| crystal | symmetry | case | experiment | theory | remark | result |
|---|---|---|---|---|---|---|
| (100) orthorhombic FrAgS surface | Cmcm | film 10.7 angstroms in thickness | - | DFT (PBEsol) | - | surface energy 0.15 J/m² |
| tetragonal BaCuCrAs2 | I-4m2 | neutral Cr on the As site (Cr_As), 25-atom supercell, referenced to the pure elements | - | DFT-LDA | doubtful: it includes the strain energy of another functional's geometry | formation energy 5.08 eV |
| AgGe2As3 | Cc | (010) surface, 12.2 Å film | - | r2SCAN meta-GGA | - | surface energy 0.58 J/m² |
| trigonal Ag2Cu5Al5 | P3m1 | Ga atom occupying an Al lattice site (Ga_Al) (site 4 of 5), 20% Ga substitution | - | WC | - | mean density of states in a window of roughly ±0.4 eV centred on EF 0.308 states/eV per atom |
| C38-type MnAlGe | - | Sb atom occupying an Al lattice site (Sb_Al), 1 in every 8 substituted | - | DFT (PBEsol) | - | substitution energy 1.39 eV |
| (10-11) rhombohedral Sc4Pt2Ag surface | R-3m | film 11.8 angstroms in thickness | - | r2SCAN meta-GGA | - | vacuum work function 3.16 eV |
| monoclinic SnGe5Te6 | Pm | neutral vacant Te site (Va_Te) (site 3 of 4), periodic cell with 24 atoms | - | HSE06 hybrid DFT | - | calculated width of the largest electronic gap close to EF 0.358 eV; calculated occupied-unoccupied gap 0.000 eV |
| orthorhombic Mg3PtPd | Cmcm | - | - | DFT (PBEsol) | - | frequency of the lowest Γ-point optical mode (negative values denote imaginary frequencies) 56.52 1/cm |
| (100) orthorhombic Co3B surface | Pnma | film 7.6 angstroms in thickness | - | HSE06 hybrid DFT | - | magnetic moment 1.37 μB/atom |
| rhombohedral ordered Hf0.5Ti0.5Ni | R-3m | - | - | HSE06 hybrid DFT | - | calculated energy gap 0.00 eV |
| monoclinic RbCaBrI2 | P21/m | - | - | PBEsol+D3(BJ) | - | calculated energy gap 3.77 eV |
| (100) tetragonal YbGa2Al2 surface | I4/mmm | film 8.3 angstroms in thickness | - | rVV10 | - | mean density of states in a window of roughly ±0.2 eV centred on EF 0.396 states/eV per atom |
| tetragonal HfTi2ZrO | P4/mmm | - | - | DFT (PBEsol) | doubtful: the cell and its end members may not have kept one structure | energy relative to the composition-weighted average of Hf3ZrO and Ti3ZrO in their Pm-3m forms 13.74 meV/atom |
| orthorhombic TiVMo2Pd2 | Imma | - | - | DFT (PBEsol) | - | calculated energy gap 0.00 eV |
| orthorhombic Sc2PdCuAl4 | Amm2 | Zr atom occupying a Sc lattice site (Zr_Sc) (next to 10 Al and 3 Cu), 1 in every 8 substituted | - | HSEsol | - | mean density of states in a window of roughly ±0.4 eV centred on EF 0.253 states/eV per atom |
| hexagonal Ag12AlGa5 | P-62m | - | - | PET-OMat-S (machine-learned potential) | - | mean atomic volume 17.3 Å3/atom |
| MgNi2Ga | P4/mmm | (110) surface, 6.2 Å film | - | HSE06 hybrid DFT | - | calculated energy gap 0.00 eV |
| rhombohedral Y3ScO6 | R-3 | S atom occupying an O lattice site (S_O) (site 2 of 2), 1 in every 24 substituted | - | r2SCAN+rVV10 | - | substitution energy 3.17 eV |
| (11-20) trigonal AgMnSe2 surface | P-3m1 | film 3.8 angstroms in thickness | - | r2SCAN meta-GGA | - | surface energy 0.26 J/m² |
| (001) tetragonal TiPd2 surface | I4/mmm | film 17.2 angstroms in thickness | - | DFT (PBEsol) | - | surface energy 1.93 J/m² |
| BaNi2SnSb | P4/nmm | - | - | PET-OMat-S (machine-learned potential) | - | mean atomic volume 22.2 Å3/atom |
| low-temperature orthorhombic La2CuO4 | - | Ga atom occupying a Cu lattice site (Ga_Cu), 1 in every 4 substituted | - | r2SCAN+SOC | doubtful: it includes the strain energy of another functional's geometry | substitution energy -2.26 eV |
| 4Ha-NbSe2 | - | Zn atom occupying a Nb lattice site (Zn_Nb) (site 1 of 3), 25% Zn substitution | - | HSE06+D3(BJ) | - | mean density of states in a window of roughly ±0.4 eV centred on EF 0.510 states/eV per atom |
| trigonal InSb4Te7 | P-3m1 | neutral In on the Sb site (In_Sb) (site 1 of 2), 36-atom supercell, referenced to the pure elements | - | MS0 | doubtful: it includes the strain energy of another functional's geometry | formation energy -0.50 eV |
| (110) monoclinic Ca2Ge3O8 surface | C2/m | film 15.4 angstroms in thickness | - | r2SCAN+D3(BJ)-ATM | - | calculated smallest direct gap 3.807 eV |
| MgCo2BiO6 | R3 | - | - | PBEsol+U | - | mean density of states in a window of roughly ±0.4 eV centred on EF 0.245 states/eV per atom |
| (010) monoclinic ScNbO4 surface | C2/c | film 10.5 angstroms in thickness | - | r2SCAN meta-GGA | doubtful: the cells may differ in a second way, such as a distortion that only some of them made, so their differences needn't come from the stated change | surface energy 1.08 J/m² |
| (001) monoclinic Sn3AsTe2 surface | C2/m | film 19.7 angstroms in thickness | - | HISS+SOC | - | mean density of states in a window of roughly ±0.2 eV centred on EF 0.327 states/eV per atom |
| tetragonal Ti4CrPd3 | P4/mmm | neutral vacant Pd site (Va_Pd) (13-fold site), periodic cell with 32 atoms | - | r2SCAN+rVV10 | - | mean density of states in a window of roughly ±0.4 eV centred on EF 1.072 states/eV per atom |
| triclinic Zn2BiVO6 | P-1 | Ti atom occupying a Bi lattice site (Ti_Bi), 1 in every 4 substituted | undoped Zn2BiVO6 (P-1): band gap = 2.4 eV (powder, diffuse reflectance) | r2SCAN meta-GGA | doubtful | calculated width of the largest electronic gap close to EF 2.087 eV |
| tetragonal BaSrSO | I-4m2 | - | - | DFT (PBEsol) | - | me* 0.46 m_e |
| (110) tetragonal AuZn4Ga surface | P4/mmm | film 9.7 angstroms in thickness | - | HISS | doubtful: it includes the strain energy of another functional's geometry | surface energy 0.49 J/m² |